Calculated properties

According to PW91, PtFe (Pm$\bar{3}$m, #221) (remark: not the ground state; doubtful: it includes the strain energy of another functional's geometry) has an energy of formation of 0.01 eV per atom. In experiments on PtFe (P4/mmm), the formation enthalpy is -45.9 kJ/mol, or -0.238 eV per atom (give or take 0.02).

At the GGA-PBEsol level, Co$_2$PdSi$_6$ (P$\bar{3}$m1, #164) shows an energy of formation of -0.48 eV per atom.

According to rVV10, NbSnSe$_3$Te (P3m1, #156) has an energy of formation of -0.31 eV per atom.

According to GGA-PBEsol, dicalcium silicate (Ca$_2$SiO$_4$) (P6$_3$mc, #186) has an energy of formation of -2.94 eV per atom. As measured, Ca2SiO4 (β, P21/c) has a formation enthalpy of -538 kcal/mol, or -3.333 eV/atom (single crystal, 298 K).

According to vdW-DF-cx, TiZnCu$_2$S$_4$ (I-42m) has an energy of formation of -0.91 eV per atom.

According to GGA-PBEsol, Na2Be2AsSb (P-6m2) has an energy of formation of -0.23 eV per atom.

According to PBE+U, LiCrGe$_3$O$_8$ (Pc, #7) has an energy of formation of -2.09 eV per atom.

According to PET-OMAD-S (machine-learned potential), ZrSi$_5$N$_8$ (I$\bar{4}$, #82) has an energy of formation of -1.12 eV per atom.

According to MACE-MPA-0 (machine-learned potential), Co$_4$Mn$_3$Al (Im$\bar{3}$m, #229) has an energy of formation of -0.20 eV per atom.

At the GGA-PBE level, AlFe$_2$Dy (P-3m1) shows an energy of formation of -0.22 eV per atom.

According to MACE-MPA-0 (machine-learned potential), ScRh$_6$AsP$_3$ (P$\bar{6}$, #174) has an energy of formation of -0.84 eV per atom.

At the GGA-PBEsol level, Ag$_7$In$_5$ (Imm2, #44) shows an energy of formation of -0.02 eV per atom.

At the GGA-PBE level, tetragonal PTO (remark: doubtful: it relaxed to a cell whose proportions differ from the given one's by over 8%) shows an energy of formation of -2.30 eV per atom. In the lab, PbTiO3 (P4mm) shows a formation enthalpy of -286.5 kcal/mol, or -2.485 eV/atom (distorted CaTiO3 type, 298 K).

According to GGA-PBE, MoReTe$_4$ (P$\bar{6}$m2, #187) (remark: doubtful: it includes the strain energy of another functional's geometry) has an energy of formation of 0.03 eV per atom.

At the GGA-PBE level, In$_2$Ga$_2$P$_3$As (Pm, #6) (remark: doubtful: it includes the strain energy of another functional's geometry) shows an energy of formation of -0.27 eV per atom.

According to PW91, ZrNbN$_2$ (P4/mmm, #123) (remark: doubtful: it includes the strain energy of another functional's geometry) has an energy of formation of -1.40 eV per atom.

At the r2SCAN+rVV10 level, WRuSi (P$\bar{6}$2m, #189) (remark: doubtful: it includes the strain energy of another functional's geometry) shows an energy of formation of -0.21 eV per atom.

According to GGA-PBEsol, HfSnO$_4$ (Cmmm, #65) has an energy of formation of -2.68 eV per atom.

At the PET-OMAD-S (machine-learned potential) level, Ta$_2$W$_3$S$_5$Se$_5$ (Cm, #8) (remark: doubtful: it includes the strain energy of another functional's geometry) shows an energy of formation of -0.84 eV per atom.

According to SCAN, ordered In$_{0.75}$Ga$_{0.25}$Sb (P3m1, #156) (remark: doubtful: it includes the strain energy of another functional's geometry) has an energy of formation of -0.15 eV per atom.

According to PET-OMat-S (machine-learned potential), Li$_2$AlInI$_6$ (Fm$\bar{3}$m, #225) has an energy of formation of -0.65 eV per atom.

At the PET-OMat-S (machine-learned potential) level, IrRuGeSi (Pmn2$_1$, #31) shows an energy of formation of -0.44 eV per atom.

At the r²SCAN level, HfTa$_2$C$_3$ (I4/mmm, #139) shows an energy of formation of -0.89 eV per atom.

According to WC, magnesium cobaltite (MgCo$_2$O$_4$) (Pmmn, #59) (remark: doubtful: it includes the strain energy of another functional's geometry) has an energy of formation of -1.66 eV per atom.